Calculated properties

We ran SevenNet-l3i5 (machine-learned potential) on VCoNiSi6 (vanadium cobalt nickel silicide) [I4mm] and found that its bulk elastic modulus is 167 GPa.
When RuCo2NiSi8 (ruthenium cobalt nickel silicide) [Cmmm] (biaxial ε∥ = -1%, (001) plane) is calculated with PBEsol, the longest Co bond length in the first coordination shell is 2.318 angstrom and the out-of-plane strain ε⊥ for the (001) orientation is 1.047 %.
We ran r2SCAN+D4 on S [P3_121] ((11-20) biaxial strain, ε∥ = +2.4%, ε⊥ = 0) and found that its energy difference ΔE with respect to the unstrained lattice is 6.998 meV atom⁻¹ and its average in-plane normal stress (+ tensile, − compressive) is 1.773 GPa.
We ran PBE on HfVO4 [I-4m2] (on the lattice of TiVO4) and found that its magnetic moment is 0.16 μ_B/atom.
We ran revPBE+D3 on Cu2FN [P-4m2] and found that its density of states within about 0.2 eV of the Fermi energy is 0.323 states/eV per atom and its Fermi-surface average of vF is 3.394 10⁵ m/s.
We ran PBE on InGa2AlO6 (indium gallium aluminum oxide) [Cm] and found that its calculated band gap is 2.02 eV.
When O2PbSSn [P4/mmm] is calculated with PBE, the atomic volume is 17.6 Å^3/atom.
When Gd3GeRhSi [Pnma] is calculated with PBE+U, the unit-cell parameter a is 11.71 angstrom, the length of lattice vector b is 4.205 angstrom and the lattice parameter c is 11.55 angstrom.
When HfS2Se2Sn [P3m1] is calculated with PBE+D3(BJ), the density ρ is 6.115 g/cc, the average distance from each atom to its closest neighbor is 2.608 angstrom, the unit-cell parameter a is 3.701 angstrom, the lattice parameter c is 11.89 angstrom and the average Hf-site bond length (6 nearest neighbors) is 2.611 angstrom.
When Mo3Ni2Si10 (molybdenum nickel silicide) [I4/mmm] is calculated with LAK, the density of states within about 0.4 eV of the Fermi energy is 0.336 states/eV per atom.
We ran PBE on Ti5Ge3 (titanium germanide) [P6_3/mcm] ([1-100] axis strained uniaxially by -1%) and found that its density of states within about 0.4 eV of the Fermi energy is 0.722 states/eV per atom.
We ran PBEsol on intermetallic EuMg2Bi2 [P-3m1] (biaxial ε∥ = +2.4%, (0001) plane) and found that its density of states within about 0.2 eV of the Fermi energy is 1.010 states/eV per atom, its near-EF spin polarization is 97.62 %, its largest on-site spin moment is 6.634 μB, its energy difference ΔE with respect to the unstrained lattice is 7.760 meV atom⁻¹ and its average in-plane normal stress (+ tensile, − compressive) is 1.741 GPa.
We ran PBE on YIn2GaO6 [R3] and found that its atomic volume is 12.7 Å^3/atom.
We ran LDA+U on BaSrTi2O6 [I4mm] (remark: doubtful) and found that its hole conductivity effective mass (directional harmonic mean) is 1.135 m0.
When VHfTaS6 (vanadium hafnium tantalum sulfide) [P3m1] (keeping the VHfTaSe6 lattice) is calculated with LDA, the magnetic moment is 0.12 μ_B/atom.
We ran PBE on O8PbSi2W [Pmmm] (pressure: 7.5 GPa) and found that its atomic volume is 10.5 Å^3/atom.
We ran PBE on NiAs-type PtSb (biaxial ε∥ = -2%, (0001) plane) and found that its density of states within about 0.2 eV of the Fermi energy is 0.490 states/eV per atom, its Fermi-surface average of vF is 6.967 10⁵ m/s and its average in-plane normal stress (+ tensile, − compressive) is -3.377 GPa.
When CsSrBr3 (cesium strontium bromide) [P1] (pressure: 2 GPa) is calculated with PBE, the longest Sr bond length in the first coordination shell is 2.919 angstrom and the dilatation ΔV/V is -9.106 %.
We ran PBE on AsAu2BiO8 [C2] ([100] axis strained uniaxially by +1%) and found that its calculated lowest direct band-gap energy E_dir is 1.125 eV.
We ran rigid-ion Morse (force field) on Ba2SrTi3O9 [Cmmm] (+2.4% uniaxial strain along [100], other dimensions held) and found that its energy difference ΔE with respect to the unstrained lattice is 6.635 meV atom⁻¹ and its tension-positive uniaxial stress is 6.860 GPa.
We ran r²SCAN on Al2In4N3Sb3 [Cm] and found that its density ρ is 5.628 g/cc, its average distance from each atom to its closest neighbor is 2.248 angstrom, its unit-cell parameter a is 14.67 angstrom, its length of lattice vector b is 3.289 angstrom, its lattice parameter c is 11.29 angstrom and its interaxial angle β in the conventional cell is 94.18 degrees.
When intermetallic MnFe2 [P-3m1] ((0001) biaxial strain, ε∥ = -3%, ε⊥ = 0) is calculated with PET-OMat-S (machine-learned potential), the energy difference ΔE with respect to the unstrained lattice is 30.07 meV atom⁻¹ and the average in-plane normal stress (+ tensile, − compressive) is -14.28 GPa.
When cubic CaO3Sn is calculated with PBE (remark: doubtful), the hole conductivity effective mass (directional harmonic mean) is 1.042 m0.
Experimentally, NbSi2 (P6222) has a volume of 14.60 Å³/atom (diffraction). When NbSi2 (niobium silicide) [Cmcm] is calculated with vdW-DF, the atomic volume is 15.9 Å^3/atom.
When Si3GeC2 [Cc] is calculated with r²SCAN, the smallest first-neighbour distance of silicon is 1.909 angstrom and the longest Si bond length in the first coordination shell is 2.022 angstrom.
We ran mBJ on In3AlN4 [Pm] (-2% uniaxial strain along [100]) and found that its electron band mass is 0.18 m0.
We ran PBEsol on GdAuAl3 [I4mm] and found that its atomic volume is 19.4 Å^3/atom.
We ran PBE+D3(BJ) on AsAuBiI [R3m] (keeping the AuBiAsBr lattice) (remark: without LO-TO splitting) and found that its ω_max(Γ) is 279 cm⁻¹.
We ran HSE06@PBE on ordered In0.75Al0.25As [Cm] (biaxial ε∥ = -1%, (001) plane) and found that its calculated lowest direct band-gap energy E_dir is 0.889 eV.
In the lab, unstrained SiO2 (C2/c) shows a volume of 17.22 Å³/atom (diffraction). When SiO2 [C2/c] (+1.6% biaxial strain in the (010) plane) is calculated with non-SCC DFTB (tight binding), the atomic volume is 14.4 Å^3/atom.
We ran LDA (VWN) on Ni2GeSi [Pmc21] and found that its density of states within about 0.2 eV of the Fermi energy is 0.279 states/eV per atom.
When RuCoNi2Si8 (ruthenium cobalt nickel silicide) [P4mm] (biaxial ε∥ = +0.5%, (001) plane) is calculated with PET-OMat-S (machine-learned potential), the energy difference ΔE with respect to the unstrained lattice is 0.237 meV atom⁻¹ and the average in-plane normal stress (+ tensile, − compressive) is 0.555 GPa.